Th₂Si in I4/mcm / DFT-PBEsol / formation energy -0.55 eV/atom
Cu4SnBi10 in R3m / DFT (LDA) (remark: doubtful: the cell's symmetry or starting geometry may have kept it from a lower structure) / formation energy 0.51 eV/atom
D022 ZrAl₃ / SevenNet-l3i5 (machine-learned potential) / formation energy -0.49 eV/atom; vs lab value: ZrAl3 (D023 tetragonal (tI16), I4/mmm): formation enthalpy -206.4 kJ/mol, or -0.5348 eV/atom (298 K, solution calorimetry in liquid Al)
W₂MoO₉ in Cmmm / DFT-PBE (remark: doubtful: it includes the strain energy of another functional's geometry) / formation energy -2.05 eV/atom
InBPSb in R3m / DFT-r2SCAN / formation energy 0.03 eV/atom
BiIn3Se2Te4 in Imm2 / DFT-r2SCAN / formation energy -0.21 eV/atom
WSi₃O₈ in C2 / DFT (LDA) (remark: doubtful: it relaxed to a cell whose proportions differ from the given one's by over 8%) / formation energy -2.64 eV/atom
Mg₃MnTe₄ in P4̄m2 / PET-OMat-S (machine-learned potential) / formation energy -0.69 eV/atom
tetradymite-type Sb2SeTe2 in R-3m / PET-OMAD-S (machine-learned potential) (remark: doubtful: it includes the strain energy of another functional's geometry) / formation energy -0.19 eV/atom
Pb2TiNbO6 in P4/mmm / DFT-r2SCAN / formation energy -2.37 eV/atom
GaAlTe₃ in C2/m / DFT-r2SCAN / formation energy -0.36 eV/atom
GeSi₆C₇ in I4̄m2 / PET-OMat-S (machine-learned potential) / formation energy -0.17 eV/atom
Ga4TeSe3 in P3m1 / rev-vdW-DF2 (remark: doubtful: it includes the strain energy of another functional's geometry) / formation energy -0.48 eV/atom
HfTa₂TiO₈ in Cmm2 / DFT-PBEsol / formation energy -3.03 eV/atom
Mn₃ZnF₈ in P4̄2m / DFT-PBEsol / formation energy -2.18 eV/atom
TiNbO₄ in Cmmm / DFT-r2SCAN / formation energy -3.04 eV/atom
Pb₂Ti₂P₃F₃ in Pmmm / DFT-PBE (remark: doubtful: it includes the strain energy of another functional's geometry) / formation energy -1.33 eV/atom
CsCuSe₂ in Cmcm / DFT (LDA) / formation energy -0.47 eV/atom
Li₂Cr₃TeO₈ in P6₃mc / PBE+U / formation energy -2.18 eV/atom
Sn₂ZnSe₃ in I4/mmm / optB88-vdW / formation energy -0.49 eV/atom
AuCoO3 in Cmcm / PBE+U / formation energy -0.67 eV/atom
TiNbSi₂ in Immm / optB88-vdW (remark: doubtful: it includes the strain energy of another functional's geometry) / formation energy -0.37 eV/atom
SnGe₃Se₄ in P1̄ / PET-OMat-S (machine-learned potential) (remark: doubtful: it includes the strain energy of another functional's geometry) / formation energy -0.27 eV/atom
Sn₂SSe in Pmm2 / DFT-PBE / formation energy -0.41 eV/atom